Simulation summary

## monoclinic MgZn5S6 [Cm, No. 8]
DFT (PBE) results
cell volume per atom: 21 Å³ per atom

## monoclinic GaAlTe3 [C2/m, No. 12]
DFT (PBE) results
remark: doubtful
near-Fermi-level density of states (DOS, window half-width ≈ 0.2 eV): 0.120 states/eV per atom

## Zr3GeO8 [Immm], -2% uniaxial strain along [010]
PBE0@PBE results
calculated minimum direct band gap: 4.647 eV

## 2H-molybdenum ditelluride [P63/mmc, No. 194]
GLLB-SC results
calculated band gap: 1.2 eV
expt.: band gap = 1.0 eV (2H, bulk, indirect)

## hexagonal SiPb [P63mc, No. 186]
vdW-DF results
cell volume per atom: 33 Å³ per atom

## Mo2SSe3 [Imm2], -1% biaxial strain in the (010) plane
GFN1-xTB (tight binding) results
remark: doubtful: it relaxed to a cell whose proportions differ from the given one's by over 8%
average electron effective mass: 0.91 m0

## trigonal HgSiNSb [P3m1, No. 156]
DFT (PBE) results
elastic stiffness constant C44: 13.01 GPa
isotropic Poisson ratio (VRH): 0.325
polycrystalline longitudinal elastic wave velocity vl: 3.682 km s⁻¹
polycrystalline shear wave velocity: 1.875 km s⁻¹
Debye temperature (elastic): 222.4 K

## orthorhombic BC2P [P2221, No. 17]
PBE0@PBE results
calculated band gap: 2.3 eV

## CuPt-ordered InGaP2 [R3m, No. 160], (10-10)-plane biaxial strain: -3.6%
GW (G0W0@PBE) results
calculated minimum direct band gap: 1.168 eV
expt.: unstrained Ga0.5In0.5P (CuPt-ordered, R3m): band gap = 1.85 eV (298 K, ordered alloy, smallest gap observed)

## fcc palladium
DFT (r2SCAN) results
incompressibility: 186 GPa
expt.: bulk modulus = 180.8 GPa (300 K)

## tetragonal CaPb2Sn3O9 [P4mm, No. 99]
MACE-MPA-0+D3(BJ) (machine-learned potential) results
E_form: -1.9 eV per atom

## monoclinic VNbSe4 [P21/c, No. 14]
HSE06+D3(BJ) results
magnetic moment per atom: 0.3 Bohr magnetons per atom

## AlB2-type tantalum diboride
PET-OMat-S (machine-learned potential) results
remark: without LO-TO splitting
highest phonon wavenumber at q = 0 (without LO–TO splitting): 776 cm⁻¹

## orthorhombic NaH2OCl [Cmcm, No. 63]
DFT (PBEsol) results
E_form: -1.4 eV per atom

## trigonal CaCdZnO3 [P3m1, No. 156], (0001)-plane biaxial strain: -4.5%
hybrid DFT (HSE06) results
calculated minimum direct band gap: 2.004 eV

## TbCdAs [P-6m2], on the lattice of TbInAs
DFT (PBEsol) results
magnetic moment per atom: 2.0 Bohr magnetons per atom

## monoclinic HfSSe [P2/m, No. 10], (100)-plane biaxial strain: -3%
PBE+D3(BJ) results
remark: without LO-TO splitting
highest phonon wavenumber at q = 0 (without LO–TO splitting): 322 cm⁻¹

## orthorhombic NbWMo2S8 [Pmm2, No. 25], uniaxially strained by -3% along [100]
PBE+D3(BJ) results
energy difference ΔE with respect to the unstrained lattice: 11.64 meV per atom
applied uniaxial stress (σ > 0 for tension): -7.086 GPa

## trigonal HfZrTiN3 [P3m1, No. 156], (0001)-plane biaxial strain: +1.5%
DFT (PBE) results
unit cell dimension a: 3.216 Å
cell length c: 7.620 Å
mass per unit volume: 8.749 g/cm^3
mean distance to the closest neighbouring atom: 2.226 Å
shortest Zr–neighbor distance in the first coordination shell: 2.270 Å
first-shell Zr bond distance (max.): 2.324 Å

## tetragonal Sn2NCl [P-4m2, No. 115]
DFT (PBEsol) results
lowest optical phonon frequency at Γ (imaginary shown as negative): -47.20 cm⁻¹

## Fe2CoNi [Pmmm], +3% biaxial strain in the (100) plane
DFT (PBEsol) results
cell volume per atom: 11 Å³ per atom

## trigonal MgZnO2 [P3m1, No. 156], (0001)-plane biaxial strain: -1.5%
hybrid DFT (HSE06) results
calculated band gap: 3.4 eV
expt.: Mg0.5Zn0.5O (alloy): band gap = 4.5 eV (film, metastable solid solution)

## cubic ScTi3N4 [Pm-3m, No. 221], (001)-plane biaxial strain: -1%
PET-OMAD-S (machine-learned potential) results
cell volume per atom: 9 Å³ per atom

## monoclinic PdNi3GeSi3 [Pm, No. 6]
DFT (r2SCAN) results
Pd-site bond length averaged over the 10 nearest neighbours: 2.608 Å

## rutile SnO2 [P42/mnm], +1.2% shear strain between [001] and [100]
rigid-ion Morse (force field) results
lowest optical phonon frequency at Γ (imaginary shown as negative): 171.3 cm⁻¹

## Ta5WN3 [Cm], -2% biaxial strain in the (100) plane
DFT (PBE) results
near-Fermi-level density of states (DOS, window half-width ≈ 0.2 eV): 0.435 states/eV per atom
energy difference ΔE with respect to the unstrained lattice: 19.10 meV per atom
mean in-plane normal stress in the tension-positive convention: -11.51 GPa

## orthorhombic Sn2GeSiO8 [Pmmm, No. 47]
rSCAN results
calculated band gap: 2.0 eV

## orthorhombic CrVO4 (chromium vanadate) [Cmmm, No. 65], uniaxially strained by -1% along [001]
DFT (PBE) results
cell volume per atom: 10 Å³ per atom
expt.: unstrained CrVO4 (Cmcm): volume = 11.38 Å³/atom (diffraction)

## Li2ScTaS4 [P2/m]
DFT (PBE) results
cell volume per atom: 17 Å³ per atom

## trigonal lithium niobate
DFT (PBE) results
remark: doubtful
average electron effective mass: 1.13 m0

## Ba2YNbO6 [Fm-3m], +1% biaxial strain in the (111) plane
DFT (PBEsol) results
lowest optical phonon frequency at Γ (imaginary shown as negative): -99.99 cm⁻¹
direction-averaged optical dielectric constant: 4.875
long-wavelength refractive index n∞ averaged over polarisation directions: 2.208
birefringence (ne − no): -0.004

## B2 AlRu
SevenNet-0 (machine-learned potential) results
E_form: -0.7 eV per atom
expt.: formation enthalpy = -124 kJ/mol (give or take 0.017, by direct synthesis calorimetry)